compound & symmetry & case & theory & remark & result & lab value \\
\hline
TiV2CN2 & P-3m1 & - & PBEsol & - & bulk modulus 320 GPa & - \\
SnSi3 & P3m1 & +0.75% biaxial strain in the (0001) plane & PBEsol & - & volume 23 Å³/atom & - \\
BeZnSe$_2$ & No. 156 & under uniaxial strain of -3% in the [0001] direction & WC & - & calculated smallest direct gap 2.333 eV & - \\
Sn2Ge2S3Se & Cm & -1% biaxial strain in the (001) plane & PBEsol & doubtful & longest distance from Ge to its first shell of neighbours 3.103 Å & - \\
alpha-NbPd$_3$ & - & - & PET-OMat-S (machine-learned potential) & - & lowest optical phonon at the zone centre (negative if imaginary) 146.1 cm⁻¹ & - \\
BeZnTeSe & No. 1 & - & HSE06 & - & volume 23 Å³/atom & - \\
CsRbNiO$_2$ & No. 63 & - & r²SCAN & doubtful & electron effective mass 5.15 m_e & - \\
Rb4SnP2 & R-3m & - & HSE06 & - & calculated band gap 0.0 eV & - \\
CaYNO & No. 123 & - & HSE12s & - & calculated smallest direct gap 1.879 eV & - \\
CdGe$_2$Cl$_6$ & No. 12 & - & rVV10 & - & lowest optical phonon at the zone centre (negative if imaginary) -28.05 cm⁻¹ & - \\
B2 TiRu & Pm-3m & -3% uniaxial strain along [111] & OFR2 & - & volume 14 Å³/atom & unstrained TiRu (Pm-3m): volume 14.47 Å³/atom (diffraction) \\
Pd$_3$AgAu$_2$O$_6$ & No. 10 & - & MACE-MPA-0 (machine-learned potential) & - & shear modulus (Hill average) 30.19 GPa; Young's modulus (Hill average) 83.40 GPa; highest zone-centre vibration of the computed cell 506.8 cm⁻¹; energy of mixing from PdAgO2 and PdAuO2 in the Pmmm structure -9.645 meV/atom; Poisson's ratio (Hill average) 0.381; longitudinal speed of sound in a polycrystal 4.160 km/s & - \\